[r2SCAN meta-GGA] KAs (P2₁2₁2₁): atomic volume = 31.4 Å³ per atom; vs experiment: volume 34.11 Å³/atom (diffraction)
[r2SCAN+U] CrNaF₃ perovskite: atomic volume = 12.7 Å³ per atom
[r2SCAN+U+rVV10] Ti₂MnCl₆ (C2/m): atomic volume = 22.9 Å³ per atom
[r2SCAN meta-GGA] Mn₂CuO₆ (P-31m): atomic volume = 9.3 Å³ per atom